First-principles data

Q: What does HSE06 hybrid DFT give for moganite (SiO2) in C2/c (-3% uniaxial strain along [100])?
A: The theoretical direct band gap is 8.046 eV.
In the lab, unstrained SiO2 (P42/mnm) shows an optical gap of 8.75 eV (single crystal, 290 K, optical absorption threshold).

Q: What does HSEsol give for Ga4Al3In3P4Sb6 in Cm (at 6 GPa)?
A: The theoretical direct band gap is 0.778 eV.

Task: estimate the r2SCAN meta-GGA result for Na1 O5 P1 Ti1 in C2/c.
Answer: theoretical direct band gap 3.427 eV

Task: estimate the GLLB-SC result for SiNH6F in R3m (at 0.5 GPa).
Answer: theoretical direct band gap 9.241 eV

Q: What does HSE06@PBE give for Ba2BiTaO6 in Pmm2 (-1% uniaxial strain along [010])?
A: The theoretical direct band gap is 3.363 eV.
Measurements on Ba2BiTaO6 (R-3) find a band gap of 3.2 eV (film, 40 nm, optical absorption).

Q: What does HSE06 hybrid DFT give for C3 Sc4 in I-43d?
A: The theoretical direct band gap is 1.037 eV.

Task: estimate the HSE06+D3(BJ) result for orpiment (As2S3) (-1% biaxial strain parallel to (010)).
Answer: theoretical direct band gap 2.967 eV
When unstrained As2S3 (phase not stated) is measured, the smallest direct gap is 2.9 eV (single crystal, 10 K, strong direct-transition edge, optical absorption).

Q: What does HSE06 hybrid DFT give for Cu2 K1 Rb3 Sb2 in Pm (-1.2% [100] uniaxial strain)?
A: The theoretical direct band gap is 1.816 eV.

Q: What does r2SCAN meta-GGA give for wurtzite-stannite Cu2ZnSnS4 ((010) biaxial strain, ε_∥ = +2.4%, ε_⊥ = 0)?
A: The theoretical direct band gap is 0.278 eV.

Task: estimate the DFT (PBEsol) result for Cd1 Cl8 Cu4 Hg1 in Amm2 (at the lattice parameters of Cu4CdHgBr8).
Answer: theoretical direct band gap 0.229 eV

Q: What does HSE06+D3 give for C20H16Br2 in P-1 (pressure: 3 GPa)?
A: The theoretical direct band gap is 4.159 eV.

Task: estimate the HSE06 hybrid DFT result for As1 H1 Li2 S4 in P1.
Answer: theoretical direct band gap 3.175 eV and harmonic mean of the directional hole effective masses 1.484 mₑ

Q: What does SCAN+rVV10 give for Be2 Mg3 Se2 Te3 in R3m (-2% biaxial strain parallel to (0001))?
A: The theoretical direct band gap is 1.763 eV.

Q: What does r2SCANh give for Al2 Mg3 N8 P2 Zn1 in P1?
A: The theoretical direct band gap is 4.496 eV.

Task: estimate the HSE06 hybrid DFT result for Mg1 O16 P4 Pb2 Zn1 in C2/m (at the lattice parameters of MgZnSn2P4O16).
Answer: theoretical direct band gap 2.941 eV

Task: estimate the TASK result for Br6 Pd1 S2 in P-1 (pressure: 2 GPa).
Answer: theoretical direct band gap 1.266 eV

Q: What does rVV10 give for C2H6Se6 in P21/c (-0.5% [010] uniaxial strain)?
A: The theoretical direct band gap is 0.385 eV.

Task: estimate the HSE06 hybrid DFT result for K2CeAg2S4 in C2/m.
Answer: theoretical direct band gap 1.686 eV

Q: What does DFT (PBEsol) give for NaLuSe2 in R-3m (on the lattice of NaGdSe2)?
A: The theoretical direct band gap is 2.701 eV.

Q: What does HSE06 hybrid DFT give for Al5 Ga1 In1 P7 in R3m ((0001) biaxial strain, ε_∥ = +2%, ε_⊥ = 0)?
A: The theoretical direct band gap is 2.156 eV, the harmonic mean of the directional hole effective masses is 0.394 mₑ, the E_strain is 10.85 meV/atom and the average in-plane normal stress (+ tensile, − compressive) is 3.932 GPa.

Q: What does HISS give for Cu1 In1 Te2 in Pmn21 (+3% biaxial strain parallel to (001))?
A: The theoretical direct band gap is 0.777 eV, the E_strain is 9.388 meV/atom and the average in-plane normal stress (+ tensile, − compressive) is 1.616 GPa.
Measurements on unstrained Cu1 In1 Te2 (chalcopyrite, I-42d) find a band gap of 0.95 eV (298 K).

Task: estimate the r2SCAN meta-GGA result for tetragonal SiS2 (shear strain of +1.2% between the [110] and [001] directions).
Answer: theoretical direct band gap 3.696 eV

Q: What does HSE06 hybrid DFT give for Cd4ZnS5 in I-4m2?
A: The theoretical direct band gap is 2.332 eV.

Q: What does RS-DDH give for AuI in Cmcm?
A: The theoretical direct band gap is 3.440 eV.